{"formula": "CuNiO5S", "sg": "C2/m, #12", "xc": "r²SCAN+U", "maximum atomic magnetic moment μ_max [Bohr magnetons]": 1.66, "J_s [T]": 0.00, "energy of the lowest non-ferromagnetic order relative to the ferromagnetic state [meV per magnetic atom]": -9}
{"formula": "FeNiCs2O4", "sg": "Cmc2_1, #36", "xc": "r²SCAN+U", "remark": "the magnetic order is undecided", "maximum atomic magnetic moment μ_max [Bohr magnetons]": 3.61, "J_s [T]": 0.15, "energy of the lowest non-ferromagnetic order relative to the ferromagnetic state [meV per magnetic atom]": -227}
{"formula": "AuMn2Na3O6", "sg": "P-1, #2", "xc": "r²SCAN+U+rVV10", "maximum atomic magnetic moment μ_max [Bohr magnetons]": 3.29, "J_s [T]": 0.00, "energy of the lowest non-ferromagnetic order relative to the ferromagnetic state [meV per magnetic atom]": -27.8}
{"formula": "RbNiCl3 (rubidium nickel chloride)", "sg": "Pm-3m, #221", "xc": "r²SCAN+U", "maximum atomic magnetic moment μ_max [Bohr magnetons]": 1.65, "J_s [T]": 0.00, "energy of the lowest non-ferromagnetic order relative to the ferromagnetic state [meV per magnetic atom]": -127, "experiment": "RbNiCl3 (P63/mmc): ordered moment = 1.2 μB (for Ni, neutron diffraction)"}
{"formula": "CoMnSi4", "sg": "Pmmm, #47", "xc": "r2SCAN", "maximum atomic magnetic moment μ_max [Bohr magnetons]": 0.49, "J_s [T]": 0.00, "abs(P(E_F)) [%]": 0.0, "energy of the lowest non-ferromagnetic order relative to the ferromagnetic state [meV per magnetic atom]": -3.4}
{"formula": "PdNiCs2F6", "sg": "Fm-3m, #225", "xc": "PBE", "maximum atomic magnetic moment μ_max [Bohr magnetons]": 1.43, "J_s [T]": 0.00}
{"formula": "LiMnRuO4", "sg": "Imma", "xc": "r²SCAN+U", "maximum atomic magnetic moment μ_max [Bohr magnetons]": 3.59, "J_s [T]": 0.31, "abs(P(E_F)) [%]": 100}
{"formula": "PdNi2O4", "sg": "Cmmm, #65", "xc": "r²SCAN+U", "maximum atomic magnetic moment μ_max [Bohr magnetons]": 1.68, "J_s [T]": 0.00, "energy of the lowest non-ferromagnetic order relative to the ferromagnetic state [meV per magnetic atom]": -91}
{"formula": "CuLi6N3", "sg": "P2/c, #13", "xc": "r2SCAN", "maximum atomic magnetic moment μ_max [Bohr magnetons]": 0.47, "J_s [T]": 0.00, "energy of the lowest non-ferromagnetic order relative to the ferromagnetic state [meV per magnetic atom]": -108.9}
{"formula": "Ir2MnGe", "sg": "I4/mmm", "xc": "r2SCAN", "maximum atomic magnetic moment μ_max [Bohr magnetons]": 3.73, "J_s [T]": 0.00, "abs(P(E_F)) [%]": 0.0, "energy of the lowest non-ferromagnetic order relative to the ferromagnetic state [meV per magnetic atom]": -58}
{"formula": "UY3N4", "sg": "Pm-3m, #221", "xc": "r2SCAN", "maximum atomic magnetic moment μ_max [Bohr magnetons]": 1.58, "J_s [T]": 0.00, "abs(P(E_F)) [%]": 0.0}
{"formula": "WCrO4", "sg": "Cmmm, #65", "xc": "r²SCAN+U", "maximum atomic magnetic moment μ_max [Bohr magnetons]": 2.44, "J_s [T]": 0.00}
{"formula": "ScFe2Ge2", "sg": "I4/mmm", "xc": "r2SCAN", "maximum atomic magnetic moment μ_max [Bohr magnetons]": 2.72, "J_s [T]": 0.79, "abs(P(E_F)) [%]": 14, "energy of the lowest non-ferromagnetic order relative to the ferromagnetic state [meV per magnetic atom]": 44}
{"formula": "Zr2S3", "sg": "P6322", "xc": "PBE", "maximum atomic magnetic moment μ_max [Bohr magnetons]": 0.20, "J_s [T]": 0.06, "abs(P(E_F)) [%]": 32, "energy of the lowest non-ferromagnetic order relative to the ferromagnetic state [meV per magnetic atom]": 3}
{"formula": "Ir2Co7Gd3B6", "sg": "Cmmm, #65", "xc": "r2SCAN", "maximum atomic magnetic moment μ_max [Bohr magnetons]": 7.09, "J_s [T]": 1.09, "abs(P(E_F)) [%]": 26}
{"formula": "NiCuK2Cl6", "sg": "P2_1/c, #14", "xc": "HSE06+D3", "maximum atomic magnetic moment μ_max [Bohr magnetons]": 1.66, "J_s [T]": 0.00}